Task: estimate the DFT (LDA) result for CoAl (11-20) in P-6m2 (6.8 Å thick film).
Answer: calculated band-gap energy 0.0 eV
As measured, bulk CoAl (Pm-3m) has a band gap of 0 eV (metallic, no gap).

Q: What does DFT (LDA) give for L10 NiCu (101) (12.0 Å thick film)?
A: The calculated band-gap energy is 0.0 eV.

Task: estimate the DFT-PBE result for ordered Zr0.5Hf0.5N in P4/mmm.
Answer: calculated band-gap energy 0.0 eV

Q: What does DFT (LDA) give for Sn6Ge8SiC5 in Pm?
A: The calculated band-gap energy is 0.0 eV.

Q: What does HSE06@PBE give for an ultrathin sheet of alpha-SnSe in Pnma (3-layer-thick film)?
A: The calculated band-gap energy is 1.2 eV.
In the lab, SnSe (alpha phase monolayer, staggered black-phosphorus type, Pnma) shows a band gap of 2.12 eV (monolayer, film, 4.2 K, scanning tunneling spectroscopy).

Task: estimate the DFT-HSE06 result for PbSnTe2 (110) in P4/mmm (6.4 Å thick film).
Answer: calculated band-gap energy 1.3 eV

Task: estimate the DFT-PBE result for AgNbO3 in R-3.
Answer: calculated band-gap energy 2.3 eV
In experiments on AgNbO3 (phase not stated), the band gap is 2.9 eV.

Q: What does DFT-PBEsol give for an ultrathin sheet of PtTeSe?
A: The calculated band-gap energy is 1.0 eV.

Task: estimate the DFT-PBEsol result for Al2GeSiO7 (010) in Cm (11.8 Å thick film).
Answer: calculated band-gap energy 2.9 eV

Task: estimate the PW91 result for Ni3SnPbS2 in R-3m.
Answer: calculated band-gap energy 0.0 eV

Q: What does PBE0@PBE give for beta-Ge3N4 in P63/m?
A: The calculated band-gap energy is 4.3 eV.

Task: estimate the DFT-HSE06 result for ordered Hf0.25Zr0.75O2 in C222.
Answer: calculated band-gap energy 5.7 eV